MnFePtCo (space group P4mm), -1.2% biaxial strain in the (100) plane; DFT (PBEsol) (remark: doubtful); unit cell dimension c: 6.491 Å; density ρ: 12.34 g cm⁻³; average nearest-neighbor distance: 2.471 Å; minimum first-shell distance around Co: 2.394 Å; longest Co–X distance (X = first-shell neighbor): 2.785 Å; strain along the (100) plane normal: 1.256 %
tetragonal BaPbHf2O6 (space group P4/mmm, no. 123); DFT (PBEsol); modulus of rigidity (Hill average): 98.61 GPa; Young's modulus (Voigt–Reuss–Hill average): 249.5 GPa; elastic tensor component C11: 347.9 GPa; elastic tensor component C12: 93.69 GPa; elastic tensor component C13: 89.54 GPa
hexagonal BaBPF10 (space group P-62m, no. 189), +1.5% biaxial strain in the (0001) plane; DFT (PBE); unit-cell edge length a: 10.76 Å; unit cell dimension c: 6.122 Å; density ρ: 2.994 g cm⁻³; average nearest-neighbor distance: 1.635 Å; minimum first-shell distance around Ba: 2.686 Å; longest Ba–X distance (X = first-shell neighbor): 3.048 Å; vs expt.: unstrained BaBPF10 (P-62m): a = 10.225, c = 6.154 Å (single crystal, 200 K, single-crystal X-ray diffraction)
cubic SnPb (space group Fm-3m, no. 225); DFT (PBE); bulk modulus B_0: 40 GPa
rock salt TiC, +1.5% biaxial strain in the (001) plane, other dimensions held; GFN1-xTB (tight binding); elastic strain energy: 8.496 meV/atom; average in-plane stress (tensile positive): 8.715 GPa
tetragonal Hg2SSe (space group P-4m2, no. 115), +1% uniaxial strain along [001], other dimensions held; HSE06 hybrid DFT; theoretical energy gap: 0.00 eV
orthorhombic TaTiSiGe (space group Pmm2, no. 25); DFT (PBE); E_f: -0.33 eV per atom
cubic RuCoNi2 (space group F-43m, no. 216); SevenNet-l3i5 (machine-learned potential); elastic tensor component C11: 192.1 GPa; elastic tensor component C12: 244.6 GPa; elastic tensor component C44: 143.1 GPa
rhombohedral AgCu2Al (space group R3m, no. 160), at 4.5 GPa; r2SCAN meta-GGA; average DOS within approximately ±0.2 eV of the Fermi level: 0.255 states/eV per atom
half-Heusler HfNiSi; DFT (PBEsol) (remark: without LO-TO splitting); highest phonon wavenumber at q = 0 (without LO–TO splitting): 310 1/cm
YScIn2N4 (space group Cm); LAK; harmonic mean of the directional hole effective masses: 0.607 m_e
orthorhombic Ca2TiSnO6 (space group Pmm2, no. 25); GW (G0W0 from PBE); theoretical direct band gap: 5.059 eV
tetragonal PbCaNb2O6 (space group P4/mmm, no. 123); DFT (PBEsol); average DOS within approximately ±0.2 eV of the Fermi level: 0.330 states/eV per atom
tetragonal HfO2 (space group P42/nmc, no. 137), +1.5% uniaxial strain along [001]; DFT-LDA; volume: 10.7 Å^3/atom; vs expt.: unstrained HfO2 (P21/c): volume = 11.53 Å³/atom (diffraction)
monoclinic W4MoN5 (space group Cm, no. 8), at 8 GPa; r2SCAN meta-GGA; volume: 10.0 Å^3/atom
siderite (FeCO3), +0.8% biaxial strain in the (0001) plane; DFT (PBEsol); average DOS within approximately ±0.2 eV of the Fermi level: 0.927 states/eV per atom; spin polarization near the Fermi level: -100 %; largest atomic spin magnetic moment: 3.401 Bohr magnetons; elastic strain energy: 0.819 meV/atom; average in-plane stress (tensile positive): 1.933 GPa; vs expt.: unstrained FeCO3 (calcite type, R-3c): ordered moment = 5 μB (for Fe, neutron diffraction)
WMoS4 (space group P-6m2), +3% biaxial strain in the (0001) plane, other dimensions held; PBE+D3(BJ); average nearest-neighbor distance: 2.425 Å; minimum first-shell distance around W: 2.428 Å; longest W–X distance (X = first-shell neighbor): 2.428 Å
anti-CdI2-type Ag2F; r2SCAN meta-GGA; density of states at the Fermi energy: 0.111 states/eV per atom
trigonal GaAlAs2 (space group P3m1, no. 156), +1.5% biaxial strain in the (0001) plane; DFT (PBEsol); unit-cell edge length a: 4.071 Å; unit cell dimension c: 19.67 Å; density ρ: 4.351 g cm⁻³; average nearest-neighbor distance: 2.475 Å; minimum first-shell distance around As: 2.474 Å; strain along the (0001) plane normal: -0.663 %
cubic K3ScCl6 (space group Fm-3m, no. 225); r2SCAN meta-GGA; volume: 31.3 Å^3/atom
Ta3Nb3As2P4 (space group Cm), -3% biaxial strain in the (001) plane, other dimensions held; DFT (PBE); average DOS within approximately ±0.4 eV of the Fermi level: 0.212 states/eV per atom; elastic strain energy: 42.12 meV/atom; average in-plane stress (tensile positive): -14.35 GPa
orthorhombic B4N3P (space group Pmm2, no. 25), +3.6% uniaxial strain along [010]; GFN1-xTB (tight binding); volume: 7.5 Å^3/atom
4H-SiC; GFN1-xTB (tight binding); theoretical direct band gap: 3.118 eV; vs expt.: SiC (cubic, F-43m): smallest direct gap = 6.0 eV (300 K)
rhombohedral CdZnSnGeO6 (space group R3, no. 146), +1.8% shear strain between [0001] and [1-100]; HSE06@PBE; theoretical direct band gap: 3.331 eV
orthorhombic NiGe (space group Pnma), -1.6% uniaxial strain along [100]; CHGNet 0.3.0 (machine-learned potential); volume: 13.7 Å^3/atom; vs expt.: unstrained NiGe (Pnma): volume = 13.40 Å³/atom (diffraction)
In2GeSiO7 (space group Cm), -2% uniaxial strain along [010]; DFT (PBEsol); elastic strain energy: 1.680 meV/atom; longitudinal stress in uniaxial tension (+) or compression (−): -2.062 GPa
Mo6BC3 (space group Amm2); BLYP; average DOS within approximately ±0.2 eV of the Fermi level: 0.573 states/eV per atom
cubic BaTiO3 (space group Pm-3m, no. 221), +1% uniaxial strain along [110], other dimensions held; DFT (PBEsol); lowest zone-centre optic mode frequency (negative when imaginary): -215.2 1/cm; mean high-frequency relative permittivity: 6.745; long-wavelength index of refraction (isotropic average): 2.597; vs expt.: unstrained BaTiO3 (P4mm): electronic permittivity = 5.4; unstrained BaTiO3 (cubic, Pm-3m): refractive index = 2.4 (single crystal, approximate, above Curie point, interferometry)
cubic NbC (space group F-43m, no. 216); DFT (PBEsol); density ρ: 6.329 g cm⁻³; average nearest-neighbor distance: 2.075 Å; unit-cell edge length a: 4.793 Å; Nb-site bond length averaged over the 4 nearest neighbours: 2.075 Å; vs expt.: NbC (Fm-3m): density = 7.8 g/cm³ (298 K)
orthorhombic TiMoN2 (space group Pmm2, no. 25); DFT (PBEsol); density ρ: 7.423 g cm⁻³; average nearest-neighbor distance: 2.130 Å; unit-cell edge length a: 2.752 Å; cell length b: 2.845 Å; unit cell dimension c: 4.910 Å; Mo-site bond length averaged over the 6 nearest neighbours: 2.146 Å
tetragonal BaSbPO2 (space group P4/mmm, no. 123); DFT (PBEsol); average DOS within approximately ±0.2 eV of the Fermi level: 0.467 states/eV per atom; modulus of rigidity (Hill average): 53.85 GPa; Young's modulus (Voigt–Reuss–Hill average): 135.3 GPa; elastic tensor component C11: 194.9 GPa; elastic tensor component C12: 82.15 GPa; elastic tensor component C13: 25.20 GPa
GeSi3 (space group P3m1), -1.5% biaxial strain in the (0001) plane; Tersoff (force field); elastic strain energy: 6.138 meV/atom; average in-plane stress (tensile positive): -3.236 GPa